Calculated properties

HISS run on Pt5PdZn4(110) surface (space group P4/mmm, No. 123), film 7.9 angstroms in thickness (remark: doubtful: it includes the strain energy of another functional's geometry) finished: surface energy = 1.77 J/m2
GGA-PBEsol run on ordered In0.2Ga0.8As(100) surface (space group I-4m2, No. 119), film 4.1 angstroms in thickness finished: surface energy = 0.54 J/m2
DFT-LDA run on Ru2B3 (space group P63/mmc, No. 194), Hf incorporated on the Ru sublattice, sublattice concentration 1/16 (remark: doubtful: it includes the strain energy of another functional's geometry) finished: substitution energy = 0.84 eV
vdW-DF-C09 run on RuCuAl2(110) surface (space group Fm-3m, No. 225), film 4.2 angstroms in thickness finished: density of states within about 0.2 eV of the Fermi level = 0.534 states/eV per atom
CAM-B3LYP run on GdNbO4 (space group C2/c), Ag substituting for Nb, 1 in 4 finished: calculated gap between filled and empty levels = 4.871 eV, net spin moment of the cell = 28 μB, largest spin moment on one atom = 6.845 μB
HSE run on rhombohedral BaTiO3 (space group R3m, No. 160) finished: volume = 12.9 Å³/atom; vs experiment: volume = 12.85 Å³/atom (diffraction)
r²SCAN run on PaCl4(001) surface (space group I41/amd, No. 141), film 5.6 angstroms in thickness finished: largest spin moment on one atom = 1.130 μB
r2SCAN+D3(BJ) run on ScHCl (space group R-3m, No. 166), sheet, 3 monolayers finished: height between the outermost atoms = 23.29 Å, mean spacing of the layers = 8.779 Å